{"compound": "AgCl", "system": "(001) film, about 11 Å thick, with Na for the outermost Ag", "method": "PBE0@PBE", "electron affinity χ [eV]": 2.15}
{"compound": "AlB2-type ZrB2", "system": "(11-20) slab, 4.7 Å thick layer", "method": "r²SCAN", "work function Φ [eV]": 3.99, "expt.": "ZrB2 (P6/mmm): work function = 3.7 eV (probably effective work function, thermionic emission)"}
{"compound": "Fe3CoNi2", "space_group": "C2/m", "system": "(010) surface, 3.6 Å film", "method": "GGA-PBEsol", "work function Φ [eV]": 4.45}
{"compound": "Hf2ZrS6 (hafnium zirconium sulfide)", "system": "neutral missing S atom (next to 2 Hf and 1 Zr) in a sheet, cell size N_atoms = 27", "method": "HSEsol", "remark": "doubtful", "electron affinity χ [eV]": 4.75}
{"compound": "β-Sn-type InSb", "system": "(100) slab, 14.5 Å thick layer", "method": "r²SCAN+SOC", "density of electronic states g(E) within roughly 0.2 eV on either side of the Fermi level [states/eV per atom]": 0.443}
{"compound": "Tl", "space_group": "Im-3m", "method": "MACE-MPA-0 (machine-learned potential)", "polycrystalline shear modulus in the Voigt-Reuss-Hill approximation [GPa]": 2.82, "E_Hill [GPa]": 8.09, "elastic constant C11 [GPa]": 22.06, "elastic constant C12 [GPa]": 20.18, "elastic constant C44 [GPa]": 5.64, "Poisson's ratio (Hill)": 0.435, "expt.": "C11 = 43 GPa (at 523 K, by inelastic neutron scattering), C12 = 39 GPa (at 523 K, by inelastic neutron scattering), C44 = 12 GPa (at 523 K, by inelastic neutron scattering); Tl (P63/mmc): shear modulus = 2.71 GPa; Tl (hexagonal): Poisson's ratio = 0.45 (polycrystal, derived from measured elastic moduli); Tl (hexagonal, P63/mmc): Young's modulus = 8.1 GPa"}
{"compound": "3R-TaS2", "space_group": "R3m", "system": "sheet, 1 layer", "method": "WC", "remark": "doubtful: it includes the strain energy of another functional's geometry", "formation energy from the elements [eV per atom]": -1.16}
{"compound": "GaAlP2", "space_group": "P3m1", "system": "(11-20) surface, 7.7 Å film", "method": "GGA-PBEsol", "electron affinity χ [eV]": 3.99}